First-principles data

## Na<sub>2</sub>LiI<sub>3</sub>Br<sub>6</sub> [C2/m]
PBEsol results
remark: doubtful
orientationally averaged electronic relative permittivity ε<sub>r</sub>,∞: 4.379
orientationally averaged refractive index in the long-wavelength limit: 2.093

## GaAl<sub>2</sub>BAs<sub>4</sub> [P3m1]
r²SCAN results
heat of formation: -0.28 eV/atom

## magnesium metaphosphate [P-31m], on the lattice of MgAs2O6
r²SCAN results
computed bandgap energy: 4.55 eV

## InGaPAs [Pmm2]
r²SCAN results
a-axis lattice constant: 4.062 Å
unit cell dimension b: 4.088 Å
c lattice constant: 5.823 Å
D<sub>calc</sub>: 4.988 g/cc
avg. NN distance r<sub>NN</sub>: 2.458 Å

## SrMgNI [P-3m1]
PET-MAD-S 1.6 (machine-learned potential) results
remark: without LO-TO splitting
ω<sub>max</sub>(Γ): 475 cm-1

## zinc-blende cadmium selenide [F-43m]
GLLB-SC results
computed E<sub>g</sub> (direct): 1.384 eV
experiment: band gap 1.7 eV (zincblende, 300 K)

## GaAlNAs [P-4m2], on the lattice of GaAlNP
r²SCAN results
density of electronic states g(E) within roughly 0.2 eV on either side of the Fermi level: 0.102 states/eV per atom

## InGa<sub>4</sub>P<sub>2</sub>As<sub>3</sub> [R3m], at 4 GPa
PET-OMAD-S (machine-learned potential) results
remark: without LO-TO splitting
ω<sub>max</sub>(Γ): 385 cm-1

## Mg<sub>4</sub>Se<sub>3</sub>O [P-43m]
HSE06 results
computed bandgap energy: 1.96 eV

## Nb3VO10 [Pm]
rVV10 results
remark: doubtful: the cell and its end members may not have kept one structure
formation energy referenced to the P21/m phases of V<sub>2</sub>O<sub>5</sub> and Nb<sub>2</sub>O<sub>5</sub>: 26.47 meV per atom

## Na<sub>2</sub>SnGeI<sub>6</sub> [R3]
PET-MAD-S 1.6 (machine-learned potential) results
arithmetic mean of the Voigt and Reuss shear moduli: 4.84 GPa
Hill-averaged Young's modulus: 11.47 GPa
elastic constant C<sub>11</sub>: 13.05 GPa
elastic constant C<sub>12</sub>: 4.02 GPa
elastic constant C<sub>13</sub>: 2.96 GPa
elastic constant C<sub>33</sub>: 9.41 GPa

## CaLuS<sub>2</sub> [P4/mmm]
PET-MAD-S 1.6 (machine-learned potential) results
arithmetic mean of the Voigt and Reuss shear moduli: 45.45 GPa
Hill-averaged Young's modulus: 115.1 GPa
elastic constant C<sub>11</sub>: 135.1 GPa
elastic constant C<sub>12</sub>: 83.54 GPa
elastic constant C<sub>13</sub>: 27.19 GPa
elastic constant C<sub>33</sub>: 191.4 GPa

## LiMgPdSn-type MnCoNiAl
r2SCAN+rVV10 results
heat of formation: -0.52 eV/atom

## Ba<sub>2</sub>Zn<sub>4</sub>BiP<sub>3</sub> [C222]
MACE-MPA-0 (machine-learned potential) results
remark: doubtful: it relaxed to a cell whose proportions differ from the given one's by over 8%
heat of formation: -0.39 eV/atom

## molybdenum nickel boride [Immm]
LDA results
computed bandgap energy: 0.00 eV
experiment: band gap 0 eV (metallic, no gap)

## Y<sub>2</sub>PtPdP<sub>2</sub> [P-6m2]
PET-OMat-S (machine-learned potential) results
lowest ω<sub>opt</sub>(Γ) (< 0 if imaginary): 61.21 cm-1

## stannite CZTSe, -1% biaxial strain in the (110) plane
HISS results
volume: 22.8 Å3/atom
experiment: unstrained Cu2ZnSnSe4 (I-42m): volume 22.93 Å³/atom (diffraction)

## ZnGa2GeN4 [I-42m]
PET-OMat-S (machine-learned potential) results
volume: 11.7 Å3/atom

## Zn<sub>3</sub>SO<sub>2</sub> [Pm]
LDA results
remark: doubtful: it includes the strain energy of another functional's geometry
heat of formation: -1.32 eV/atom

## KNa<sub>3</sub>S<sub>2</sub> [P-4m2]
HSE06 results
remark: doubtful
direction-averaged hole mass m<sub>h</sub> (harmonic mean): 4.155 m_e

## Sr<sub>2</sub>FeO<sub>2</sub>F<sub>2</sub> [I4/mmm], -3.6% uniaxial strain along [110]
r²SCAN results
volume: 14.4 Å3/atom

## magnesium orthovanadate [Cmce], -0.5% biaxial strain in the (001) plane
r²SCAN results
E<sub>strain</sub>: 0.406 meV per atom
mean in-plane stress (negative in compression): -1.189 GPa

## SiTe [Cmc21], -3% biaxial strain in the (010) plane
MN12-SX results
computed E<sub>g</sub> (direct): 1.102 eV

## SrGa<sub>5</sub> [P6/mmm]
r²SCAN results
density of electronic states g(E) within roughly 0.2 eV on either side of the Fermi level: 0.384 states/eV per atom
free-carrier plasma energy averaged over all directions: 6.883 eV
in-plane Drude plasma frequency: 7.906 eV
c-axis Drude plasma frequency: 4.136 eV
(ρλ)_avg over directions: 10.93 10⁻¹⁶ Ω m²
(ρλ)_ab: 8.764 10⁻¹⁶ Ω m²